Computed values

Li2S [Pnma] | PBEsol+D3(BJ) (remark: doubtful: it includes the strain energy of another functional's geometry) | formation energy: -1.48 eV/atom [experiment: Li2S (Fm-3m): formation enthalpy -441.4 kJ/mol (298 K)]
Ca4Pt2FeNiN2 [I4/mmm], -0.8% biaxial strain in the (001) plane | MACE-MPA-0 (machine-learned potential) | strain energy: 1.301 meV/atom | ⟨σ_∥⟩ (tension positive): -1.489 GPa
Cu2In4BiSbTe4 [C222] | PET-MAD-S 1.6 (machine-learned potential) | formation energy: -0.29 eV/atom
LiAgIn2S4 [I-4] | PET-OMat-S (machine-learned potential) | volume per atom: 24.3 Å³ per atom
TiRu2RhAl2 [P4mm] | SOGGA | DOS within ~0.2 eV of E_F: 0.342 states/eV per atom
Ba2MgSe2I2 [I4/mmm] | DFT (r2SCAN) | m_h* (harmonic average over directions): 0.707 m₀
ordered InSb0.75P0.25 [Cm], +2% uniaxial strain along [001], other dimensions held | hybrid DFT (HSE06) | calculated E_gap: 0.00 eV
Tl2CdGeS4 [I-42m] | DFT-PBEsol | single-crystal elastic constant C13: 18.55 GPa | single-crystal elastic constant C33: 94.20 GPa | single-crystal elastic constant C44: 8.29 GPa | Hill-averaged Poisson ratio: 0.335 | longitudinal sound speed in the polycrystalline material: 2.823 km s⁻¹ | transverse wave speed c_T in a polycrystalline solid: 1.407 km s⁻¹
In2STe2 [Imm2] | DFT-PBEsol | formation energy: -0.34 eV/atom
ordered Sn0.5Ge2.5Pb [Cmm2] | DFT-PBEsol (remark: without LO-TO splitting) | highest phonon wavenumber at q = 0 (without LO–TO splitting): 227 cm-1
Sr2Au3Pb [R-3m] | DFT (LDA) (remark: doubtful: it includes the strain energy of another functional's geometry) | formation energy: -0.53 eV/atom
Lu2O2Te [P-3m1], +0.5% biaxial strain in the (10-10) plane | PET-OMat-S (machine-learned potential) | strain energy: 0.657 meV/atom | ⟨σ_∥⟩ (tension positive): 1.106 GPa
MgGeN2 [I-42d] | DFT-PBEsol | θ_D from the mean sound velocity: 619.1 K
Nb6CN5 [P-3m1] | DFT-PBEsol | single-crystal elastic constant C33: 474.0 GPa | single-crystal elastic constant C44: 214.3 GPa | Hill-averaged Poisson ratio: 0.288 | longitudinal sound speed in the polycrystalline material: 8.039 km s⁻¹ | transverse wave speed c_T in a polycrystalline solid: 4.384 km s⁻¹ | θ_D from the mean sound velocity: 662.6 K
KRhS2 [P-3m1] | PET-MAD-S 1.6 (machine-learned potential) | K_0: 68 GPa
SrAgZn [P4/nmm], on the lattice of SrPtZn | DFT (LDA) | calculated E_gap: 0.00 eV
IrCuZn4 [P4/mmm] | DFT-PBEsol | DOS within ~0.2 eV of E_F: 0.319 states/eV per atom | intraband plasma frequency ω_p (isotropic average): 6.082 eV | ħω_p,ab: 6.085 eV | Drude plasma frequency for light polarized along c: 6.077 eV | direction-averaged ρλ: 11.83 10⁻¹⁶ Ω m² | in-plane ρλ product: 11.82 10⁻¹⁶ Ω m²
Ga3ScO6 [R-3] | DFT-PBEsol | formation energy: -2.22 eV/atom
Mg2SiO4 [Fd-3m], +3% biaxial strain in the (110) plane | CAM-B3LYP | calculated min. direct gap: 9.742 eV [experiment: unstrained Mg2SiO4 (forsterite, olivine, Pnma): band gap 8.8 eV (approximate)]
GdScCu2O2Te2 [P4mm] | hybrid DFT (HSE06) | formation energy: -1.90 eV/atom
PtAu2 [P-3m1] | OFR2 | volume per atom: 16.4 Å³ per atom
Sn2SeS3 [R-3m], +2.4% biaxial strain in the (0001) plane, other dimensions held | DFT-PBEsol (remark: without LO-TO splitting) | highest phonon wavenumber at q = 0 (without LO–TO splitting): 300 cm-1
Al3P2As [I-4m2], +3% biaxial strain in the (001) plane | hybrid DFT (HSE06) | calculated min. direct gap: 2.420 eV
WPt4 [I4/m] | SCAN (remark: doubtful: it includes the strain energy of another functional's geometry) | formation energy: -0.32 eV/atom